PBE gives Cu (space group Fm-3m) a volume of 11.9 Å³ per atom. Measurements on it find a volume of 11.81 Å³/atom (diffraction). PET-OMat-S (machine-learned potential) gives GeHfCSn (space group P3m1) a formation energy of 0.16 eV per atom. HSE06@PBE predicts that tungsten molybdenum oxide (WMo3O12) (space group #6) ((001) plane strained biaxially by +4.5%, remaining dimensions unchanged) has a calculated smallest direct gap of 4.381 eV. PBEsol gives willemite-II silicon nitride (space group #220) (+1.2% (111) biaxial strain) a volume of 9.8 Å³ per atom. In experiments on unstrained Si3N4 (P63/m), the volume is 10.40 Å³/atom (295 K, diffraction). r2SCAN gives Sn4SiGe5 (space group #160) a lattice constant a of 4.246 Å, a lattice constant c of 52.54 Å, a density of 5.261 g/cm³ and a mean distance to the nearest neighbour of 2.570 Å. r2SCAN predicts that Pd4GeSi3 (space group #6) (-1% (010) biaxial strain) has a density of states within about 0.2 eV of the Fermi level of 0.227 states/eV per atom, an energy relative to the unstrained cell of 1.826 meV/atom and a mean in-plane stress, positive in tension of -1.938 GPa. rSCAN predicts that potassium lithium tantalum oxide (KLiTa2O6) (space group #65) has a volume of 12.4 Å³ per atom. PBEsol gives vanadium titanium silicide (VTi3Si8) (space group #38) a density of states within about 0.4 eV of the Fermi level of 0.400 states/eV per atom.